| Formula | Space group | Case | lab value | Method | Remark | Result |
|---|---|---|---|---|---|---|
| InSn2I5 | I4/mcm | - | - | DFT (r2SCAN) | - | density-of-states mass of the holes 2.51 mₑ; holes' distance to the next band at their edge 0.22 eV; holes' least distance to the next band, among the states near their edge 0.06 eV; ratio of the heavier carrier's mean mass to the lighter one's 2.78; mean mass of the heavier carrier 0.89 mₑ |
| BiPd2Te3 | P3m1 | - | - | r2SCAN+rVV10 | - | net moment 0.0 μB/atom |
| Li2Te | Pnma | - | - | time-dependent r2SCAN | - | main peak of electron energy loss by TDDFT 14.1 eV |
| Ca3La2Zn5Se4 | R-3m | - | - | DFT (r2SCAN) | - | root-mean-square Fermi velocity 2.77 10⁵ m/s; ratio of the middle to the lowest plasma frequency 6.8 |
| Li2TiS3 | C2/m | - | - | hybrid DFT (HSE06) | - | theoretical least direct gap 1.74 eV |
| Li2Mo3Ir15 | Cmmm | - | - | DFT (r2SCAN) | - | energy of formation -0.3 eV/atom |
| Li2(OH)F | I4mm | - | - | r2SCAN+rVV10 | - | volume 11 Å³/atom |
| K3SrPd | P-3m1 | - | - | time-dependent LDA | - | main peak of electron energy loss by TDDFT 4 eV |
| Ca2Nb3O6I | P-3c1 | - | - | DFT (r2SCAN) | - | energy of formation -2.7 eV/atom |
| GaSi3P4 | P4332 | - | - | r2SCAN+rVV10 | - | theoretical least direct gap 1.18 eV |
| KRh6Sb4 | P-6m2 | - | - | DFT (r2SCAN) | - | density 9.40 g/cm³; energy above competing phases 9 meV/atom; cohesive energy 4.42 eV/atom; states at Fermi level 0.54 per eV per atom |
| ZnPtTeO6 | P321 | - | - | r2SCAN with spin-orbit coupling | - | valley splitting of the valence edge in r2SCAN 0.000 meV |
| RbW2SbO8 | Cc | - | - | r2SCAN+rVV10 | - | density 6.98 g/cm³; energy above competing phases 25 meV/atom; cohesive energy 5.79 eV/atom |
| Na3Al3B4O12 | I-43d | element: Na | - | a learned potential, harmonic, on a structure that the potential relaxed and DFT didn't | - | lowest optical phonon at Γ (negative if imaginary) by a learned potential 57 cm⁻¹; highest phonon at Γ without the LO shift by a learned potential 1439 cm⁻¹; lowest phonon among the waves that double the cell (negative if imaginary) by a learned potential 48 cm⁻¹; most imaginary phonon (negative, or 0 if there is none) by a learned potential 0 cm⁻¹; top of the phonon spectrum by a learned potential 1439 cm⁻¹; mean phonon frequency by a learned potential 545 cm⁻¹ |
| γ′-GaSe | R-3m | - | GaSe (hexagonal, layered): density = 5.03 g/cm³ | optB88-vdW | - | density 4.83 g/cm³ |
| HoBi2O4I | P4/mmm | - | - | r2SCAN, at 0 K, by one route | - | spontaneous polarisation 0.0 μC/cm² |
| SrCoSi3 | I4mm | compare: mixture | - | RPBE against the same mixture | - | energy in RPBE above the mixture of its competing phases 70 meV per atom |
| TaCoB2 | Pnma | - | - | DFT (r2SCAN) | - | volume 9 Å³/atom |
| ThMoB4 | Cmmm | - | - | DFT (r2SCAN) | - | spin polarisation of the current, negative for the minority spin -11 %; lowest plasma frequency of any direction 2.16 eV; highest plasma frequency of any direction 3.29 eV; resistivity times mean free path 22.6 10⁻¹⁶ Ω m²; resistivity times mean free path, along the best axis 16.5 10⁻¹⁶ Ω m²; resistivity times mean free path, along the worst axis 36.3 10⁻¹⁶ Ω m² |
| CuTaN2 | P21/m | - | - | DFT-PBEsol | - | energy of formation -0.6 eV/atom |
| CaCN2 | R-3m | - | volume = 14.54 Å³/atom (diffraction) | DFT-PBEsol | - | volume 14 Å³/atom |
| Hf3ZrHg5 | I4mm | - | - | r2SCAN+rVV10 | the magnetic order is undecided | largest atomic moment 0.44 μB; magnetisation 0.10 T; size of the spin polarisation at Fermi level 11 %; lead of parallel spins over the best other order 1 meV per magnetic atom |
| Ac2Zr3O9 | P2/c | - | - | DFT (r2SCAN) | - | volume 15 Å³/atom |
| SrNb2S4 | Imm2 | - | - | DFT (r2SCAN) | - | energy of formation -1.6 eV/atom |